Calculated properties

We ran r²SCAN+rVV10 on CsNiPdF5 (space group #74) and found that its formation enthalpy is -2.21 eV per atom.
We ran PBE0 on Sr3Sm2Zr4F28 (space group #14) and found that its formation enthalpy is -4.08 eV per atom.
When Ba2Fe4Cr2O11 (space group #155) is calculated with r²SCAN+U, the formation enthalpy is -2.20 eV per atom.
We ran r²SCAN on GdIr2 (space group #194) and found that its formation enthalpy is -0.82 eV per atom. When GdIr2 (Fd-3m) is measured, the formation enthalpy is -210 kJ/mol (powder, direct synthesis calorimetry).
When Ti3PdPt2Sn3 (space group #44) is calculated with r²SCAN, the formation enthalpy is -0.83 eV per atom.
When Cs2AgAuS2 (space group #51) is calculated with r²SCAN+rVV10, the formation enthalpy is -0.85 eV per atom.
When palladium(IV) fluoride (PdF4) (space group #139) is calculated with r²SCAN, the formation enthalpy is -1.21 eV per atom.
We ran r²SCAN+rVV10 on CuAl2Cl7 (space group #5) and found that its formation enthalpy is -1.57 eV per atom.
When Li3BiCuO5 (space group #2) is calculated with r²SCAN, the formation enthalpy is -1.45 eV per atom.
We ran r²SCANh on KRhS2 (space group R-3m) and found that its formation enthalpy is -1.01 eV per atom.
We ran r²SCAN+D4 on LaAcMo2N6 (space group #8) and found that its formation enthalpy is -1.15 eV per atom.
When TaBe2B5 (space group P-4m2) is calculated with r²SCAN, the formation enthalpy is 0.02 eV per atom.
When NaLiSb2O4 (space group P-1) is calculated with r²SCAN, the formation enthalpy is -1.65 eV per atom.
We ran r²SCAN0 on lithium borofluoride (LiBF4) (space group #31) and found that its formation enthalpy is -3.27 eV per atom. In the lab, LiBF4 (P3121) shows a formation enthalpy of -1843 kJ/mol (298.15 K, National Bureau of Standards critical evaluation of thermochemical measurements).
We ran r²SCAN+rVV10 on SbSiTe3 (space group #148) and found that its formation enthalpy is -0.14 eV per atom.
When SrZnGa (space group #194) is calculated with r²SCAN, the formation enthalpy is -0.41 eV per atom.
We ran HSE on strontium metatantalate (SrTa2O6) (space group #162) and found that its formation enthalpy is -3.11 eV per atom.
We ran r²SCAN+rVV10 on Mn2O3F (space group #63) and found that its formation enthalpy is -2.25 eV per atom.
We ran r²SCAN on Mn3FeIr6 (space group #123) and found that its formation enthalpy is -0.30 eV per atom.
When AgInSeS (space group #24) is calculated with r²SCAN, the formation enthalpy is -0.55 eV per atom.
We ran r²SCAN on LiBeVO4 (space group #24) and found that its formation enthalpy is -2.62 eV per atom.
When Mg7Au (space group #229) is calculated with r²SCAN, the formation enthalpy is -0.12 eV per atom.
We ran r²SCAN on chalcopyrite-type zinc tin diphosphide and found that its formation enthalpy is -0.28 eV per atom. When it is measured, the formation enthalpy is -86.6 kJ/mol.
We ran GGA-PBE on RbCrO2 (space group #166) and found that its formation enthalpy is -1.63 eV per atom.